tellurobismuthite (Bi$_2$Te$_3$) by OFR2 -> longitudinal velocity of sound 2.36 km/s, shear wave velocity 1.41 km/s, Debye temp. 135 K [experimental value: longitudinal speed of sound = 2.8 km/s (polycrystal, 300 K, resonant ultrasound), transverse speed of sound = 1.55 km/s (polycrystal, 300 K, resonant ultrasound), Debye temperature = 155 K (rhombohedral)]
rhombohedral B4C (space group R-3m) by GGA-PBE -> longitudinal velocity of sound 13.7 km/s, shear wave velocity 8.44 km/s, Debye temp. 1416 K [experimental value: longitudinal speed of sound = 13780 m/s (rhombohedral, 300 K, near B4C), transverse speed of sound = 8.9 km/s (polycrystal, ultrasonic), Debye temperature = 1370 K (calorimetric)]
rock-salt LiH by revPBE -> longitudinal velocity of sound 10.5 km/s, shear wave velocity 7.07 km/s, Debye temp. 1126 K [experimental value: longitudinal speed of sound = 10.67 km/s (polycrystal, 298 K, 6Li isotope, ultrasound), transverse speed of sound = 6.75 km/s (polycrystal, 298 K, 7Li isotope, ultrasound), Debye temperature = 1190 K (calorimetric, 7LiH, low-temperature value)]
B1 CdO by PBE+D3 -> longitudinal velocity of sound 4.97 km/s, shear wave velocity 2.43 km/s, Debye temp. 344 K [experimental value: Debye temperature = 415 K (cubic)]